Simulation summary

Compound & Symmetry & Case & Theory & Remark & Volume [Å³ per atom] & experiment \\
\hline
Al2Ni7Ge2 & #187 & -0.75% biaxial strain in the (0001) plane & MACE-MPA-0 (machine-learned potential) & - & 12.3 & - \\
AlB5P6 & #38 & at 6 GPa & DFT-LDA & - & 14.3 & - \\
Ge7C & #156 & +1.6% biaxial strain in the (0001) plane & r2SCAN meta-GGA & - & 20.7 & - \\
HfBeSi & #194 & - & PET-MAD-S 1.6 (machine-learned potential) & - & 13.9 & - \\
ordered CoGa0.5Al0.5 & #123 & +1.6% biaxial strain in the (100) plane & DFT (PBE) & - & 12.0 & - \\
ordered Zr0.5Ti0.5GeSi & #22 & -0.75% biaxial strain in the (001) plane & DFT (PBE) & - & 16.2 & - \\
NbLi6AsO8 & #3 & - & vdW-DF-C09 & - & 9.1 & - \\
PbZr2O3 & #187 & at 3 GPa & PET-OMat-S (machine-learned potential) & - & 14.7 & - \\
Sr2AlNbO6 (strontium aluminum niobate) & #123 & -3% biaxial strain in the (100) plane & SevenNet-l3i5 (machine-learned potential) & - & 12.0 & - \\
In3GaPSb2As & Pmm2 & -2% uniaxial strain along [001] & PET-OMat-S (machine-learned potential) & - & 30.4 & - \\
MoW2HfO8 & #10 & - & AM05 & - & 11.4 & - \\
ordered Cd0.2Mg0.8S & #160 & - & PW91 & - & 24.0 & - \\
ZrSe2 (zirconium(IV) selenide) & #29 & - & GFN1-xTB (tight binding) & - & 22.9 & - \\
Mn3Ge & #223 & -2% uniaxial strain along [001] & SevenNet-l3i5 (machine-learned potential) & - & 12.0 & - \\
HgBaAsF & #129 & - & SevenNet-l3i5+D3(BJ) (machine-learned potential) & - & 23.0 & - \\
VZrSi2 & #47 & - & optB88-vdW & - & 15.9 & - \\
FeS (ferrous sulfide) & #129 & - & optB88-vdW & not the ground state; doubtful: it relaxed to a cell whose proportions differ from the given one's by over 8% & 14.3 & volume = 17.03 Å³/atom (298 K, diffraction) \\
NaCrO2 (sodium chromium oxide) & #12 & - & PET-OMat-S (machine-learned potential) & doubtful & 10.8 & - \\
CrAgSSe & #160 & at 6 GPa & MACE-MPA-0 (machine-learned potential) & - & 18.7 & - \\
Cd2AsCl & #156 & - & DFT (PBE) & - & 30.9 & - \\
Na2MgSe2 & Ibam & - & DFT (PBEsol) & - & 25.0 & - \\
VTa2Si6 & #21 & - & PET-OMat-S (machine-learned potential) & - & 14.1 & - \\
AlNi2W & #225 & at 4 GPa & PET-OMAD-S (machine-learned potential) & - & 12.3 & - \\
MoTiN2O2 & #12 & -0.5% biaxial strain in the (010) plane & DFT (PBE) & - & 12.8 & - \\
ordered Zr0.25Ti0.75O2 & #21 & +0.5% uniaxial strain along [010] & GFN1-xTB (tight binding) & - & 10.9 & - \\
ordered In0.25Ga0.75Se0.625S0.375 & #156 & - & SevenNet-0+D3(BJ) (machine-learned potential) & - & 24.8 & - \\
SnGeSi4O12 & #5 & -2.4% biaxial strain in the (001) plane & SevenNet-l3i5 (machine-learned potential) & - & 13.6 & - \\
FeNi2 & Fmmm & - & SevenNet-0 (machine-learned potential) & - & 10.7 & - \\
CdI2-type hafnium disulphide & - & - & DFT-LDA & - & 20.5 & - \\
ordered Sn0.25Si0.25Ge0.5 & #8 & - & DFT (PBE) & - & 25.8 & - \\
Ag4CsSe3 & #123 & - & DFT-LDA & - & 23.3 & - \\
TiSiO4 & Cmmm & -1% uniaxial strain along [001] & rigid-ion Morse (force field) & - & 9.3 & - \\